Simulation summary

With PBE, we obtain for trigonal SrTa₂O₆ [No. 162] a calculated minimum direct energy gap of 4.39 eV. Experiment gives SrTa2O6 (orthorhombic, Pnma) a band gap of 4.4 eV. Calculations on monoclinic LiBaFeSe₃ [No. 12] with r²SCAN+rVV10 yield a calculated minimum direct energy gap of 1.32 eV. Calculations on tetragonal TlAlSe₂ [No. 140] with HSEsol yield a calculated minimum direct energy gap of 0.88 eV, a calculated band gap including spin-orbit coupling of 0.65 eV, a D_calc of 6.38 g/cm³ and a decomposition energy (negative if stable) of -62 meV atom⁻¹. With HSE06, we obtain for tetragonal ZrO₂ [No. 85] a calculated minimum direct energy gap of 5.18 eV. In the lab, ZrO2 (monoclinic, P21/c) shows a smallest direct gap of 5.3 eV (electron energy loss spectroscopy). Calculations on monoclinic Ca₂PbHfO₆ [No. 14] with HSE06 yield a calculated minimum direct energy gap of 4.21 eV. With HSE06, we obtain for triclinic CrO₃ [No. 2] a calculated minimum direct energy gap of 2.22 eV. Measurements on CrO3 (Ama2) find an optical gap of 2.0 eV. Calculations on BiReO5 [P21] with HSE06 yield a calculated minimum direct energy gap of 3.90 eV. With HSE06, we obtain for rhombohedral Li₄CaP₂ [No. 166] a calculated minimum direct energy gap of 2.80 eV. With HSE06, we obtain for rhombohedral NaYSe₂ [No. 166] a calculated minimum direct energy gap of 3.76 eV. Calculations on rhombohedral BaPb₂TeO₆ [No. 146] with r²SCANh yield a calculated minimum direct energy gap of 3.94 eV, a D_calc of 8.09 g/cm³ and a decomposition energy (negative if stable) of 21 meV atom⁻¹. Calculations on monoclinic NaPd₂O₄ [No. 6] with r2SCAN yield a calculated minimum direct energy gap of 1.13 eV. Calculations on orthorhombic PbThF₆ [No. 51] with HSE06 yield a calculated minimum direct energy gap of 7.19 eV.